MAB phase Mn2AlB2: calculated and measured properties

Young's modulus: calculated: DFT-r2SCAN 313 GPa | measured: 243 GPa (with 9 to 12 vol% of impurity phases, at 300 K, by resonant ultrasound spectroscopy, on a polycrystal)
Shear modulus: calculated: DFT-r2SCAN 140 GPa | measured: 102 GPa (with 9 to 12 vol% of impurity phases, at 300 K, by resonant ultrasound spectroscopy, on a polycrystal)